Calculated properties

ordered Cd₀.₂Zn₀.₈O (I4̄m2, #119) / an optimally tuned hybrid with spin-orbit coupling / theoretical band gap 2.27 eV
TlAs₃O₈ (P3̄, #147) / HSE06 / theoretical band gap 3.94 eV
Al₄IrCeSi₂ (P4/mmm, #123) / r²SCAN / theoretical band gap 0.00 eV [experiment: band gap 0 eV (a metal, no gap)]
SnPbTeSe (R3m, #160) / HSE06 (remark: without spin-orbit coupling) / theoretical band gap 0.41 eV
SrGaSbO5 (C2/c) / r²SCAN / theoretical band gap 3.05 eV
MgNaBO₃ (C2/c, #15) / HSE06 / theoretical band gap 5.77 eV
SnTeS (P21/c) / DD-r2SCANH with spin-orbit coupling / theoretical band gap 1.84 eV
NpCuTe₂ (P2₁/c, #14) / HSE06 / theoretical band gap 0.94 eV
pyroxene-type GaBiO₃ / r2SCANh / theoretical band gap 3.11 eV
ZrSc₂O₅ (Pnma, #62) / HSE06 / theoretical band gap 4.40 eV
ilmenite-type MgSnO3 (R-3) / PBE0 / theoretical band gap 5.32 eV [experiment: MgSnO3 (phase not stated): optical gap 3.38 eV (film, direct allowed, spray-deposited from 1:1 Mg:Sn solution, annealed at 500 C, Tauc plot)]
InZnON (Pmc2₁, #26) / HSE06 / theoretical band gap 1.10 eV
PbCl2-type BaBrCl (Pnma, #62) / TASK / theoretical band gap 6.78 eV
monoclinic SF₆ / HSE06 / theoretical band gap 9.20 eV
ZrGa₂O₅ (Pnma, #62) / DD-r2SCANH with spin-orbit coupling / theoretical band gap 5.34 eV
AlCuGeSe₄ (I4̄, #82) / r2SCANh / theoretical band gap 2.05 eV [experiment: AlCuGeSe4 (tetragonal): band gap 2.34 eV]